First-principles data

Task: estimate the PBE+D3(BJ) result for a sheet of VPtSSe3 (Pm) (1 layer).
Answer: cleavage energy Ecl 0.6 J/m^2

Q: What does PET-OMAD-S (machine-learned potential) give for β-mercury (remark: doubtful: it relaxed to a cell whose proportions differ from the given one's by over 8%)?
A: The mean atomic volume is 24 Å3/atom.
As measured, Hg (P21/c) has a volume of 45.13 Å³/atom (diffraction).

Q: What does HSE give for Si2AsP3O14 (P1) (remark: doubtful: it includes the strain energy of another functional's geometry)?
A: The energy relative to the composition-weighted average of SiP2O7 and SiAs2O7 in their P21/c forms is 7.335 meV per atom.

Q: What does PET-OMAD-S (machine-learned potential) give for nitrogen substituting for carbon in AlScCO (R-3m) (1-in-8 replacement)?
A: The energy of substitution is -2.4 eV.

Task: estimate the GGA-PBEsol result for the rock-salt rubidium bromide(110) surface (14.5 Å thick film).
Answer: mean nearest-neighbor separation 3.359 Å, geometric slab thickness excluding atomic radii 12.02 Å and minimum nearest-neighbour distance 3.323 Å

Task: estimate the GGA-PBE result for a neutral vacancy on the manganese sublattice in Heusler AlAu2Mn (32-atom supercell, referenced to the pure elements).
Answer: defect formation energy 0.2 eV

Q: What does GGA-PBE give for Ca4Sb2Se (P-6m2)?
A: The calculated band gap is 1.1 eV.

Task: estimate the rev-vdW-DF2 result for Nb4As3P (Cm).
Answer: electronic DOS in a window of about ±0.4 eV centered on the Fermi energy 0.285 states/eV per atom

Q: What does GGA-PBEsol give for a (100)-oriented surface of ZnSiO3 (zinc metasilicate) (C2/m) (11.8 Å thick film)?
A: The ionisation energy is 6.4 eV.

Task: estimate the GGA-PBE result for the (001) surface of Ta2CrSi6 (C222) (12.9 Å film) (remark: doubtful).
Answer: work function Φ 4.0 eV

Q: What does PET-MAD-S 1.6 (machine-learned potential) give for Pb2SeTe (Cm)?
A: The formation energy per atom is -0.6 eV per atom.

Task: estimate the PET-OMat-S (machine-learned potential) result for In3Al3Ni2 (P2/m).
Answer: formation energy per atom 0.0 eV per atom

Task: estimate the r²SCAN+D3(BJ) result for the B1 cesium chloride(001) surface (13.8 Å thick film).
Answer: ionisation energy 6.1 eV
In experiments on CsCl (Pm-3m), the ionisation energy is 7.71 eV (photoelectric threshold).

Q: What does GGA-PBE give for the NbTiSi2(010) surface (Immm) (9.1 Å thick film)?
A: The electronic DOS in a window of about ±0.2 eV centered on the Fermi energy is 0.616 states/eV per atom.

Q: What does HSE give for a two-dimensional crystal of HfSe2 (hafnium diselenide)?
A: The CBM depth below vacuum is 4.8 eV.

Task: estimate the GGA-PBE result for antimony substituting for niobium in NbTa2CN2 (P1) (1-in-6 replacement).
Answer: lattice parameter a 2.962 Å, unit cell dimension b 5.248 Å, cell length c 5.300 Å, average distance from the dopant site to its 6 nearest neighbors 2.326 Å and atomic volume change ΔΩ/Ω0 1.774 %